MnMoAl (P4/nmm, tetragonal) was studied in MACE-MPA-0 (machine-learned potential), where its bulk modulus B equals 138 GPa.

Within r2SCAN, niobium phosphide (NbP) (I41md, tetragonal) is found to have a bulk modulus B of 196 GPa. In experiments on it, the bulk modulus is 207 GPa (synchrotron XRD in a diamond anvil cell).

Within PET-OMAD-S (machine-learned potential), Cs2MgI3Br (Immm, orthorhombic) is found to have a bulk modulus B of 14 GPa.

ordered Fe3Sn0.5Ge0.5 (P4/mmm, tetragonal) was studied in MACE-MPA-0 (machine-learned potential), where its bulk modulus B equals 152 GPa.

Within PBEsol, NiPt2Te6 (R-3, rhombohedral) is found to have a bulk modulus B of 66 GPa.

Within PET-OMAD-S (machine-learned potential), InAl3N3As (Pm, monoclinic) is found to have a bulk modulus B of 127 GPa.

Na3TeO4Cl (P-43m, cubic) was studied in MACE-MPA-0 (machine-learned potential), where its bulk modulus B equals 29 GPa.

Within PET-OMat-S (machine-learned potential), MnCr2Te4 (P-1) is found to have a bulk modulus B of 43 GPa.